Simulation summary

CoRh3Ru4 (space group Pm), biaxial ε_∥ = +0.8%, (001) plane / r²SCAN / D(E) averaged from about 0.2 eV below to about 0.2 eV above E_F: 0.985 states/eV per atom / spin polarization around the Fermi energy: 6.43 % / maximum site-projected spin moment: 1.993 μ_B
fergusonite GdNbO4 / TASK / magnetic moment: 1.17 μB/atom
ordered Sn0.5Si0.5O2 (space group P312) / r²SCAN / effective mass of electrons: 0.62 mₑ
Fe3PdPt2 (space group P4/mmm), two-up, one-down spin sequence / r²SCAN / D(E) averaged from about 0.4 eV below to about 0.4 eV above E_F: 0.868 states/eV per atom / spin polarization around the Fermi energy: -22.86 % / maximum site-projected spin moment: 3.293 μ_B / relative energy ΔE (FM start = 0): 216.9 meV per Fe atom
C2V2Zr (space group Immm) / rev-vdW-DF2 / calculated band-gap energy: 0.00 eV
Fe3InSn2 (space group P6/mmm) / GGA-PBEsol (remark: not the ground state) / calculated band-gap energy: 0.00 eV
MgMnCu4Zn2 (space group P4/mmm) / GGA-PBEsol / atomic volume: 12.9 Å3/atom
ordered In0.5Al0.5P0.25As0.75 (space group Cmmm), under an applied pressure of 2 GPa / mBEEF / D(E) averaged from about 0.2 eV below to about 0.2 eV above E_F: 0.424 states/eV per atom
RuGe4 (space group P3121) / GGA-PBEsol / atomic volume: 17.1 Å3/atom
Al3As6In4Sb (space group R3m) / PET-OMAD-S (machine-learned potential) / c44: 23.18 GPa / Hill-averaged Poisson ratio: 0.295 / hardness (Vickers, empirical estimate): 4.029 GPa / polycrystalline longitudinal sound velocity: 4.317 km/s / transverse elastic wave velocity in the polycrystal: 2.327 km/s / elastic Debye temperature θ_D: 258.6 K
Ba2SnTe3 (space group C2/c), biaxial ε_∥ = -1.5%, (001) plane / r²SCAN (remark: doubtful) / effective mass of electrons: 0.28 mₑ
α-Y2Si2O7 (space group P-1), -1% uniaxial strain along [001] / r²SCAN (remark: without LO-TO splitting) / highest Γ-point phonon frequency: 1045 1/cm
Fr2Ni2Br3Cl3 (space group R-3m), on the lattice of Fr2Pd2Br3Cl3 / r²SCAN / maximum site-projected spin moment: 1.667 μ_B
HP-clinoenstatite MgO3Si / GGA-PBEsol / median optical transition energy: 12.20 eV
CuLa3O6 (space group P2/m) / vdW-DF2 (remark: doubtful) / effective mass of electrons: 2.69 mₑ
C26H26Br2N2S3 (space group P-1) / LDA (remark: doubtful: it includes the strain energy of another functional's geometry) / formation energy per atom: -0.06 eV atom⁻¹
CsNa2OSe3Ta (space group Cm) / r²SCAN / atomic volume: 29.0 Å3/atom
HfTiNi2Si2 (space group R3m), -1% biaxial strain in the (0001) plane / TM / atomic volume: 14.6 Å3/atom
NpF4 (space group I41/amd) / SevenNet-0 (machine-learned potential) (remark: doubtful: it relaxed to a cell whose proportions differ from the given one's by over 8%) / atomic volume: 15.3 Å3/atom
Al2CoSn2 (space group C2/m) / MACE-MPA-0 (machine-learned potential) / formation energy per atom: -0.04 eV atom⁻¹
SSe (space group P1), under an applied pressure of 1.5 GPa / HSEsol / calculated band-gap energy: 2.10 eV
CaCd (space group Pnma) / r²SCAN / D(E) averaged from about 0.2 eV below to about 0.2 eV above E_F: 0.767 states/eV per atom / VRH shear modulus G: 13.96 GPa / Young's modulus (Voigt–Reuss–Hill average): 36.52 GPa / Hill-averaged Poisson ratio: 0.308 / polycrystalline longitudinal sound velocity: 3.441 km/s / transverse elastic wave velocity in the polycrystal: 1.813 km/s
NbAg4 (space group I4/m) / HSE (remark: without LO-TO splitting) / highest Γ-point phonon frequency: 179 1/cm
CuAu-I-type MnNi / r²SCAN / theoretical density: 7.841 g cm⁻³ / avg. NN distance r_NN: 2.543 Å / a-axis length: 2.638 Å / c-axis lattice parameter: 3.458 Å / average Ni-site bond length (12 nearest neighbors): 2.575 Å; vs measured: a = 2.61, c = 3.49 Å (diffraction)
AgBiCuK4Sb (space group Cm), +0.5% [001] uniaxial strain / ωB97X / calculated smallest direct gap: 5.609 eV
Al2SSe2 (space group Cc) / PET-OMat-S (machine-learned potential) / VRH shear modulus G: 20.40 GPa / Young's modulus (Voigt–Reuss–Hill average): 48.67 GPa / Hill-averaged Poisson ratio: 0.193 / polycrystalline longitudinal sound velocity: 4.080 km/s / transverse elastic wave velocity in the polycrystal: 2.517 km/s / elastic Debye temperature θ_D: 282.1 K
Sc2Ag2Cu2MgIn (space group P-4m2), on the lattice of Sc2Ag2Cu2InGa / PET-MAD-S 1.6 (machine-learned potential) / c44: 59.13 GPa / Hill-averaged Poisson ratio: 0.345 / polycrystalline longitudinal sound velocity: 4.530 km/s / transverse elastic wave velocity in the polycrystal: 2.201 km/s / elastic Debye temperature θ_D: 286.9 K
SbGa5N5As (space group P3m1) / r²SCAN / calculated band-gap energy: 0.00 eV
BCl3 (space group P63/m), at 8 GPa / LDA / c33: 92.28 GPa / c44: 17.33 GPa / Hill-averaged Poisson ratio: 0.293
Ti4Se3S (space group C2) / HSE / atomic volume: 16.2 Å3/atom
wurtzstannite Cu2GeMnSe4 / HSE / magnetic moment: 0.62 μB/atom
Al2Ir2MnNiZr2 (space group P-4m2) / PET-OMat-S (machine-learned potential) / atomic volume: 15.2 Å3/atom